Calculated properties

C40 NbSi2 (space group P6222) by OFR2 => volume 14.5 Å³/atom; vs measured: volume 14.60 Å³/atom (diffraction)
Mg2Si (space group Fm-3m, No. 225) by r2SCAN => volume 21.1 Å³/atom; vs measured: volume 21.34 Å³/atom (diffraction)
Bi2SrO6 (space group P-31m, No. 162) by RPBE => volume 17.3 Å³/atom; vs measured: volume 15.77 Å³/atom (diffraction)
TiCu2Rb2S4 (space group P42/mcm, No. 132) by r2SCANh => volume 23.1 Å³/atom; vs measured: volume 22.95 Å³/atom (153 K, diffraction)
β-ThSi2 by MACE-MPA-0 (a learned potential that was trained on PBE), at its own relaxed structure and not DFT's => volume 20.4 Å³/atom; vs measured: volume 19.35 Å³/atom (diffraction)
vacancy-ordered double perovskite Rb2TeBr6 by revTPSS => volume 36.8 Å³/atom
wurtzite CuH by OFR2 => volume 7.8 Å³/atom; vs measured: volume 8.36 Å³/atom (diffraction)
thio-LISICON Li4GeS4 by SCAN => volume 18.5 Å³/atom; vs measured: volume 18.59 Å³/atom (diffraction)